DFT results

crystal; symmetry; system; theory; remark; result; experimental value
Ag2MnAlF7; Ima2; -; PBE+U; -; V/N 13.9 A^3/atom; -
C₃Ge₂PbSi₄; R3m, #160; external pressure of 8 GPa; rev-vdW-DF2; -; V/N 14.2 A^3/atom; -
C₆Si₅Sn; C2, #5; +2.4% biaxial (100) strain at constant perpendicular cell length; GFN1-xTB (tight binding); -; "directionally averaged hole effective mass (harmonic mean) 0.806 m_0; elastic strain energy 19.05 meV per atom; half-trace of the in-plane stress tensor (compression negative) 10.45 GPa"; -
CoO₆Pr₂Zr; Fm3̄m, #225; -; MACE-MPA-0 (machine-learned potential); -; lowest Γ-point phonon frequency excluding acoustic modes (imaginary reported as negative) -265.1 cm-1; -
O₆Pb₂ScTa; Pmm2, #25; under biaxial strain of +1% in the (001) plane; DFT (LDA); -; calculated smallest direct gap 2.608 eV; -
S₆Sn₂Ti; -; 2D form; DFT-HSE06; -; calculated smallest direct gap 1.854 eV; -
wurtzite AlN; P63mc; -2.4% biaxial strain in the (0001) plane, other dimensions held; PBEsol+D3(BJ); without LO-TO splitting; top zone-centre optical mode 768 cm-1; AlN (F-43m): highest zone-centre phonon = 646 cm⁻¹ (film, infrared spectroscopic ellipsometry)
Hf₂S₂SeTe; -; 2D form, under an in-plane biaxial strain of +1%; DFT-r2SCAN; -; ionisation energy 5.93 eV; -